Computed values

Calculations on W2MoSi6 in C222 with PBEsol yield a V/N of 13.3 Å³/atom.
Calculations on ZrSc3B2C4 in Amm2 with PET-OMAD-S (machine-learned potential) yield a V/N of 11.5 Å³/atom.
With optB88-vdW, we obtain for InBN2 in Cm a V/N of 10.4 Å³/atom.
Calculations on zinc blende HgS with LDA yield a V/N of 24.8 Å³/atom. Experimentally, HgS (F-43m) has a volume of 25.05 Å³/atom (diffraction).